Simulation summary

When monoclinic MnPS₃ in C2/m is calculated with r2SCAN0, the computed least direct gap is 4.29 eV. As measured, MnPS3 (C2/m) has an optical gap of 3.0 eV (monoclinic). When NaCl-type LiI is calculated with r2SCAN meta-GGA, the computed least direct gap is 5.13 eV. In experiments on it, the band gap is 6.1 eV (NaCl structure). We ran LC-ωPBE on orthorhombic perovskite TbScO₃ (single point on the r2SCAN geometry) (remark: 4f levels left out) and found that its computed least direct gap is 11.94 eV. Measurements on TbScO3 (Pnma) find a band gap of 5.61 eV (film, ellipsometry). We ran B3LYP on Sr-åkermanite (Sr₂MgSi₂O₇) and found that its computed least direct gap is 6.86 eV. We ran optB88-vdW on srebrodolskite (Ca₂Fe₂O₅) and found that its computed least direct gap is 0.29 eV. We ran B3LYP on akimotoite (MgSiO3) in R-3 and found that its computed least direct gap is 8.48 eV. In the lab, MgSiO3 (enstatite, Pbca) shows a band gap of 8.8 eV (300 K, normal-incidence specular reflectance). We ran PBE0 on chalcopyrite CdSnP₂ (geometry optimized at the r²SCAN+rVV10 level) and found that its computed least direct gap is 1.80 eV. Experimentally, CdSnP2 (I-42d) has a band gap of 1.17 eV (chalcopyrite, 298 K, direct). When cubic KTaO₃ in Pm3̄m is calculated with HSEsol, the computed least direct gap is 4.20 eV. Measurements on it find a smallest direct gap of 4.15 eV (295 K, spectroscopic ellipsometry). When monoclinic Li₂In₂GeSe₆ in Cc is calculated with HSEsol, the computed least direct gap is 2.08 eV. Experiment gives Li2In2GeSe6 (Cc) an optical gap of 2.3 eV (at an unstated temperature). We ran G0W0@r2SCAN, plus r2SCAN's shift by spin-orbit coupling on Ga4SnSe7 in Pc (on the r2SCAN+rVV10 structure) and found that its computed least direct gap is 3.01 eV. Experiment gives Ga4SnSe7 (Pc) a band gap of 2.55 eV (monoclinic, single crystal). When wurtzite CdSe in P63mc (on the r2SCAN+rVV10 structure) is calculated with G0W0@HSE06, the computed least direct gap is 2.05 eV. In the lab, it shows a band gap of 1.7 eV (hexagonal). We ran r2SCANh on cubic TlMnCl₃ and found that its computed least direct gap is 4.92 eV. When rhombohedral CsGeBr₃ (geometry optimized at the r²SCAN+rVV10 level) is calculated with LC-ωPBE, the computed least direct gap is 5.70 eV. We ran PBE0 on trigonal CaZn₂N₂ in P3̄m1 and found that its computed least direct gap is 2.52 eV. Measurements on it find a band gap of 1.9 eV (crystalline CaZn2N2, powder, 300 K, optical absorption). We ran evGW0 on xenotime YPO₄ in I4₁/amd (single point on the r2SCAN geometry) and found that its computed least direct gap is 9.64 eV. Experimentally, YPO4 (I41/amd) has a band gap of 8.1 eV. We ran HSE06, corrected for spin-orbit coupling on Sr2ZnSn2OS6 in P-421m and found that its computed least direct gap is 3.18 eV. As measured, it has a band gap of 3.52 eV (tetragonal). When cubic CeN in Fm3̄m is calculated with r2SCAN0, the computed least direct gap is 1.64 eV. When monoclinic Na₂In₂GeS₆ in Cc (geometry optimized at the r²SCAN+rVV10 level) is calculated with r2SCANh, the computed least direct gap is 3.38 eV. In the lab, it shows a band gap of 3.17 eV (powder, 298 K, UV-vis diffuse reflectance). We ran LC-ωPBE on monoclinic Pb₅S₂I₆ in C2/m (geometry optimized at the r²SCAN+rVV10 level) and found that its computed least direct gap is 6.76 eV. Experiment gives it an optical gap of 2.0 eV (single crystal, 298 K, approximate value, reflectance). When monoclinic K₂FeGe₃Se₈ in P2₁ is calculated with RPBE (remark: it relaxed far from the starting structure), the computed least direct gap is 0.34 eV. As measured, K2FeGe3Se8 (P21) has a band gap of 1.95 eV (monoclinic). When B1 CaSe (geometry optimized at the r²SCAN+rVV10 level) is calculated with G0W0@HSE06, the computed least direct gap is 5.08 eV. When CaSe (Fm-3m) is measured, the smallest direct gap is 4.9 eV (NaCl structure, 2 K, at X). When monoclinic NbS₂Cl₂ in C2/m (geometry optimized at the r²SCAN+rVV10 level) is calculated with QSGW, the computed least direct gap is 3.38 eV. When Pb2O3 in P21/c is calculated with B3LYP, the computed least direct gap is 2.52 eV. We ran SCAN on monoclinic NbF₅ in C2/m and found that its computed least direct gap is 5.54 eV.